We ran WC on Pb4Hf3ZrS12 (space group Pm) and found that its m_e* is 0.67 m₀.
When Hf₃InN₄ (space group No. 221) is calculated with GGA-PBEsol, the mean density of states in a window of roughly ±0.4 eV centred on E_F is 0.274 states/eV per atom.
When Ta₂NbVO₁₀ (space group No. 6) is calculated with GGA-PBEsol (remark: doubtful: the cell and its end members may not have kept one structure), the mixing enthalpy with respect to P2/m TaNbO₅ and P2/m TaVO₅ is 18.51 meV/atom.
When a (100) film of W2Mo3 (about 13 Å thick ({211} on the underlying cubic axes), with Co for the outermost Mo) is calculated with GGA-PBEsol, the work function is 4.95 eV.
When the (1 0 0) face of TiMo₅ (space group No. 10) (thickness t = 11.0 Å) is calculated with GGA-PBE, the mean density of states in a window of roughly ±0.2 eV centred on E_F is 0.927 states/eV per atom.
We ran GGA-PBEsol on the (112̄0) face of ordered In₀.₈Ga₀.₂Sb (space group No. 160) (thickness t = 6.8 Å) and found that its ionization potential (IP) is 4.61 eV.
We ran GGA-PBEsol on CuCrS₂ (copper chromium disulfide) (space group No. 160) (ε_biaxial = +3%, strain plane (0001)) and found that its largest single-site spin moment (m_max) is 2.859 μB. In the lab, unstrained CuCrS2 (R3m) shows an ordered moment of 2.37 μB (for Cr, by neutron diffraction).
When the (110) surface of FeCo2NiB2 (space group Fmm2) (7.2 Å film) is calculated with GGA-PBEsol, the mean density of states in a window of roughly ±0.2 eV centred on E_F is 0.896 states/eV per atom, the spin polarization ratio near the Fermi energy is -53.39 % and the largest single-site spin moment (m_max) is 2.500 μB.
When Bi₈O₈TeSe₃ (space group No. 12) is calculated with rev-vdW-DF2 (remark: doubtful: it includes the strain energy of another functional's geometry), the mixing enthalpy with respect to I4/mmm Bi₂O₂Se and I4/mmm Bi₂O₂Te is 5.593 meV/atom.
When a free-standing 2D crystal of ordered Hf₀.₅Zr₀.₅SeTe (space group No. 6) (N = 2 layers) is calculated with PBE+D3(BJ), the mean density of states in a window of roughly ±0.2 eV centred on E_F is 0.207 states/eV per atom.
We ran TPSS on ordered Sn₀.₅Si₀.₅O₂ (space group No. 109) and found that its m_e* is 0.28 m₀.
We ran PBE0@PBE on ordered Sb₂Se₀.₅S₂.₅ (space group No. 8) and found that its calculated minimum vertical band gap is 0.756 eV.
When a neutral vacant Si site (Va_Si) in SrPtSi (space group No. 198) (supercell of 24 atoms) is calculated with GGA-PBE, the mean density of states in a window of roughly ±0.4 eV centred on E_F is 0.420 states/eV per atom.
When the (112̄0) face of ordered Mg₀.₅Zn₀.₅O (space group No. 156) (thickness t = 6.5 Å) is calculated with GGA-PBEsol, the mean distance to the closest neighbouring atom is 1.909 Å, the extent of the slab's atomic coordinates along the surface normal is 4.999 Å and the separation of the closest pair of atoms is 1.870 Å.
We ran r²SCAN on beta-lithium metagallate and found that its calculated width of the largest electronic gap close to E_F is 3.913 eV and its calculated E_LUMO − E_HOMO is 3.913 eV. In experiments on LiGaO2 (Pna21), the optical gap is 5.6 eV (at an unstated temperature, on a sample made by ion exchange).
We ran GGA-PBEsol on the (1 1 0) face of CaBrCl (calcium bromide chloride) (space group No. 10) (thickness t = 3.5 Å) and found that its surface energy is 0.32 J/m².
When the (1 1 1) face of L12 Zr₃Al (thickness t = 10.1 Å) is calculated with MACE-MPA-0 (machine-learned potential), the surface energy is 1.55 J/m².
When ordered Ba₀.₅Sr₀.₅TiO₃ (space group No. 38) is calculated with rigid-ion Morse (force field) (remark: doubtful), the atomic volume is 12.4 Å3/atom.
When an I-for-Se substitution (I_Se) in ordered CdTe₀.₇₅Se₀.₂₅ (space group No. 215) (1-in-4 replacement) is calculated with GGA-PBEsol, the ΔE_sub is 0.67 eV.
We ran GGA-PBEsol on a (0001) slab of Li (elemental lithium) (thickness ~10 Å, Au replacing the outermost Li atoms) and found that its work function is 4.57 eV.
We ran GGA-PBEsol on the (112̄0) face of CoFe (space group No. 187) (thickness t = 6.2 Å) (remark: doubtful) and found that its work function is 3.84 eV.
We ran r²SCAN on a neutral vacant Al site (Va_Al) in ZnInAlO₄ (space group No. 160) (supercell of 49 atoms) and found that its net spin magnetic moment per cell is 3 μB and its largest single-site spin moment (m_max) is 0.431 μB.
When a Bi-for-Si substitution (Bi_Si) (next to 5 Ge and 5 W) in WGeSi (space group No. 8) (1-in-12 replacement) is calculated with r²SCAN, the ΔE_sub is 3.77 eV.
We ran GGA-PBE on Hg₂ZnS₂Se (space group No. 156) and found that its B_0 is 51 GPa.